DFT-PBEsol gives Nb5Ni intermetallic [Cmmm] (-1% (001) biaxial strain) a volume per atom of 16.2 Å^3/atom. In experiments on unstrained Nb5Ni (Fd-3m), the volume is 16.44 Å³/atom (diffraction).
DFT-HSE06 gives Li2Te (lithium telluride) [P4/nmm] a calculated lowest direct band-gap energy E_dir of 3.101 eV.
DFT-HSE06 predicts that AgZr4InC2 (silver zirconium indium carbide) [P-6m2] has a calculated energy gap of 0.00 eV.
optB88-vdW predicts that LiAg2NbS4 (lithium silver niobium sulfide) [P-42m] has a volume per atom of 27.6 Å^3/atom.
DFT (LDA) predicts that ordered Hf0.5Zr1.5Zn [P4mm] (using the HfZr3Cu2 cell parameters) has an average DOS within approximately ±0.2 eV of the Fermi level of 1.036 states/eV per atom.
HSE06+BSE gives KMgPCl6 [P312] an E_b (lowest direct exciton) of 0.971 eV, an excitation energy of the lowest-lying bright excitonic state of 3.154 eV and a refractive index at λ = 589 nm from the Bethe–Salpeter equation of 2.140.
DFT-HSE06 gives rhombohedral Sb (sheared by +2.25% between the [1-100] and [0001] axes) an average DOS within approximately ±0.2 eV of the Fermi level of 0.050 states/eV per atom, a strain energy per atom of 1.595 meV/atom and a τ of 0.720 GPa.
DFT-HSE06 gives GaAl2Sb3 (gallium aluminum antimonide) [P3m1] a calculated energy gap of 1.20 eV.